First-principles data

O1 Se1 Zn2 (space group P-4m2); PBEsol+U+D4 (remark: doubtful); static dielectric constant 12
CsKGe2H6 (space group Pm); DFT-PBEsol; static dielectric constant 8
Li2 O8 Ti3 Zn1 (space group P2_13), -1.6% (001) biaxial strain; DFT-PBEsol; static dielectric constant 29 [experiment: unstrained Li2 O8 Ti3 Zn1 (P4332): static permittivity = 26.68 (ceramic, microwave frequency, molten-salt powder, sintered at 975 C)]
LiTaOsSn (space group F-43m); DFT-PBEsol; static dielectric constant 38
Al2 B2 P3 Sb1 (space group Cm); DFT-PBEsol (remark: doubtful); static dielectric constant 12
Ge2 O6 Sr1 Zn1 (space group R-3); DFT-PBEsol; static dielectric constant 10
XeCl2 (space group I4/mmm); r2SCAN+D4; static dielectric constant 3
KBa2O6Cl (space group R-3m); DFT-PBEsol; static dielectric constant 14
wurtzite CdS (space group P63mc), +2% biaxial strain in the (10-10) plane; DFT-PBEsol (remark: doubtful); static dielectric constant 10 [experiment: unstrained CdS (P63mc): static permittivity = 9.3]
F4 H1 Li5 (space group R-3m); SG4; static dielectric constant 10
Cs2 H6 Si1 (space group Fm-3m); DFT (LDA); static dielectric constant 6
Ge1 Li1 Lu1 Pd1 (space group F-43m); DFT-PBEsol (remark: doubtful); static dielectric constant 27
Na2ZnBr2I2 (space group P1); DFT-r2SCAN; static dielectric constant 5
Cd1 Mg1 Se1 Te1 (space group P3m1); DFT-PBEsol (remark: doubtful: the k-mesh, or the interpolation on it, may be too coarse); static dielectric constant 10
Ga1 I1 O6 Pb1 (space group P312); DFT-PBEsol; static dielectric constant 17
lead metaantimonate (space group P-31m), under 7.5 GPa pressure; DFT-PBEsol; static dielectric constant 13
LiIO3 (space group P63), +2% uniaxial strain along [0001]; DFT-PBEsol; static dielectric constant 9 [experiment: unstrained LiIO3 (P63): static permittivity = 6.6 (for longitudinal-wave transducer element)]
tetragonal lutetium pyrogermanate; DFT-r2SCAN; static dielectric constant 11
lithium barium hydride (space group Pm-3m); DFT-PBEsol; static dielectric constant 14
cubic perovskite BaSiO3 (space group Pm-3m); DFT-PBEsol; static dielectric constant 72 [experiment: BaSiO3 (P212121): static permittivity = 11.1 (polycrystal, 92.4% dense, Hakki-Coleman resonator)]
rhombohedral potassium niobium oxide; DFT-PBEsol; static dielectric constant 45 [experiment: KNbO3 (Amm2): static permittivity = 700 (293 K, approximate value)]
PbCdSe2 (space group I-42d); DFT-PBEsol; static dielectric constant 12
At2 Mg1 (space group I-42d); DFT-PBEsol; static dielectric constant 6
dicesium uranyl tetrachloride (space group C2/m); r2SCAN+D4; static dielectric constant 6